Simulation summary

GGA-PBE run on CdZn4S3Te2(11-20) surface [R3m, rhombohedral], slab thickness = 6.2 Å finished: calculated smallest direct gap = 1.892 eV
LDA run on HgCd2S2Se(11-20) surface [P3m1, trigonal], slab thickness = 6.4 Å finished: calculated smallest direct gap = 1.195 eV
RPBE run on Zn3SSe2 [P63mc], (10-10) surface, 10.3 Å film finished: calculated smallest direct gap = 1.882 eV
PBE+D3(BJ) run on Ga2SeS [P3m1, trigonal], freestanding sheet, 1 layer thick finished: calculated smallest direct gap = 2.338 eV
HSE06@PBE run on Sr2MgB2O6 [C2/m], (100) surface, 12.0 Å film finished: calculated smallest direct gap = 4.817 eV; vs observed: bulk Sr2MgB2O6 (C2/m): optical gap = 7.21 eV (single crystal, UV cut-off edge in transmission)
PBEsol0 run on AuYS2 [P3m1] finished: calculated smallest direct gap = 1.444 eV
LDA+SOC run on GeBrI [P3m1], sheet, 3 layers finished: calculated smallest direct gap = 1.477 eV
HSE06@PBE run on cassiterite (SnO2), (100) facet, slab thickness = 7.2 Å finished: calculated smallest direct gap = 3.297 eV; vs observed: bulk SnO2 (rutile, P42/mnm): band gap = 3.8 eV (powder, UV-vis-NIR diffuse reflectance)
PBEsol+D3 run on MgIn2Se4 [R-3m, rhombohedral] finished: calculated smallest direct gap = 0.293 eV
LDA run on monoclinic GeP [C2/m], sheet, 2 layers finished: calculated smallest direct gap = 1.224 eV; vs observed: bulk GeP (C2/m): band gap = 0.9 eV
LDA run on rutile TiO2 [P4_2/mnm, tetragonal] finished: calculated smallest direct gap = 1.743 eV; vs observed: smallest direct gap = 3.2 eV (rutile)
r²SCAN run on GaAlNAs(11-20) surface [P3m1, trigonal], slab thickness = 5.4 Å finished: calculated smallest direct gap = 1.154 eV
GGA-PBEsol run on zinc-blende ZnO(110) surface, slab thickness = 9.7 Å finished: calculated smallest direct gap = 1.125 eV; vs observed: bulk ZnO (zinc blende, F-43m): band gap = 3.27 eV
GGA-PBEsol run on Ga5AlP6 [Cm], (010) surface, 5.8 Å film finished: calculated smallest direct gap = 0.436 eV
r2SCAN+D3(BJ) run on α-cristobalite-like CO2(001) surface [P4_12_12, tetragonal], slab thickness = 8.5 Å finished: calculated smallest direct gap = 6.463 eV
HSE06@PBE run on CdAl2HfO6 [P-3m1], (11-20) surface, 5.1 Å film finished: calculated smallest direct gap = 4.024 eV
HSE06@PBE run on rhombohedral GeTe(11-20) surface, slab thickness = 8.3 Å finished: calculated smallest direct gap = 1.041 eV
rSCAN run on BaHCl(100) surface [P4/nmm, tetragonal], slab thickness = 6.6 Å finished: calculated smallest direct gap = 4.082 eV
PBE0@PBE run on CaGaGeH(11-20) surface [P3m1, trigonal], slab thickness = 8.3 Å finished: calculated smallest direct gap = 1.851 eV
PBE0@PBE run on CdZrCSe(11-20) surface [P3m1, trigonal], slab thickness = 6.0 Å finished: calculated smallest direct gap = 2.656 eV
PBEsol+D3 run on AlGaPAs [Pmc2_1, orthorhombic] finished: calculated smallest direct gap = 1.227 eV
revPBE run on PbGeSSe(100) surface [Pmn2_1, orthorhombic], slab thickness = 4.0 Å finished: calculated smallest direct gap = 1.467 eV
optB88-vdW run on GaVC2(10-10) surface [P6_3mc, hexagonal], slab thickness = 11.4 Å (remark: doubtful: the gap is so narrow that the bands may be crossed or inverted) finished: calculated smallest direct gap = 0.146 eV
PBE+D3 run on Tl2O [R-3m], sheet, 1 layer finished: calculated smallest direct gap = 0.968 eV